DFT results

When Bi2Hg3S2Cl8 (space group #12) is calculated with BLYP, the formation energy is -0.67 eV per atom.
When Cs2ZnGe3S8 (space group #14) is calculated with r²SCANh (remark: it relaxed far from the starting structure), the V/N is 28.8 Å³ per atom. Experiment gives it a volume of 27.55 Å³/atom (293 K, diffraction).
When chalcopyrite ZnGeAs2 is calculated with vdW-DF-cx, the bulk modulus B is 66 GPa.
When yellow-phase CsSnI3 (space group #62) is calculated with BLYP, the theoretical minimum direct energy gap is 2.29 eV.